PBEsol predicts that Na2 O4 Si1 Sr1 [I-42m, no. 121] has a volume of 13 Å³ per atom.

MACE-MPA-0+D3(BJ) (machine-learned potential) predicts that Mg2SiO4 [Fd-3m] (-3.6% biaxial strain in the (001) plane) has a volume of 9 Å³ per atom. When unstrained Mg2SiO4 (Fd-3m) is measured, the volume is 9.36 Å³/atom (diffraction).

PET-OMAD-S (machine-learned potential) gives Ag2 F5 Sc1 [Immm, no. 71] a volume of 14 Å³ per atom.

r2SCAN+SOC gives Ag1 Hf1 Pt1 Zn1 [I-4m2, no. 119] a volume of 17 Å³ per atom.